Q: What does PET-OMAD-S (machine-learned potential) give for FeB-type titanium monosilicide (-2.4% equibiaxial strain in (100))?
A: The average volume per atom is 14.1 Å³ per atom.

Task: estimate the PBEsol result for Fe7Pt8Co (Cmmm).
Answer: density of states within about 0.4 eV of the Fermi energy 0.834 states/eV per atom, DOS spin polarization near E_F -36.67 % and max. atomic spin moment m_s 2.880 μ_B

Q: What does SCAN give for AlBN2 (Pmma) (remark: doubtful: it includes the strain energy of another functional's geometry)?
A: The E_f is -1.00 eV atom⁻¹.

Task: estimate the rSCAN result for Au3Zn3SnGe (Pm) (remark: doubtful: it includes the strain energy of another functional's geometry).
Answer: E_f -0.02 eV atom⁻¹

Task: estimate the SevenNet-0 (machine-learned potential) result for Sr2TiN2Br2 (I4/mmm) (remark: doubtful: it relaxed to a cell whose proportions differ from the given one's by over 8%).
Answer: arithmetic mean of the Voigt and Reuss shear moduli 21.01 GPa, aggregate Young's modulus Y (VRH) 50.49 GPa, second-order elastic constant C11 140.0 GPa, second-order elastic constant C12 55.16 GPa, second-order elastic constant C13 12.41 GPa and second-order elastic constant C33 7.10 GPa

Task: estimate the WC result for L12 Ag3Au.
Answer: density of states within about 0.2 eV of the Fermi energy 0.256 states/eV per atom, arithmetic mean of the Voigt and Reuss shear moduli 35.38 GPa, aggregate Young's modulus Y (VRH) 97.39 GPa, second-order elastic constant C11 152.6 GPa, second-order elastic constant C12 120.6 GPa and second-order elastic constant C44 59.63 GPa

Task: estimate the PBE+D3(BJ) result for selenium(IV) oxide (Pmc21) (+1% equibiaxial strain in (001)).
Answer: average volume per atom 14.9 Å³ per atom
In the lab, unstrained SeO2 (P42/mbc) shows a volume of 14.65 Å³/atom (173 K, diffraction).

Task: estimate the PET-OMat-S (machine-learned potential) result for ordered Cs0.5Rb0.5Br4 (Pc).
Answer: average volume per atom 41.5 Å³ per atom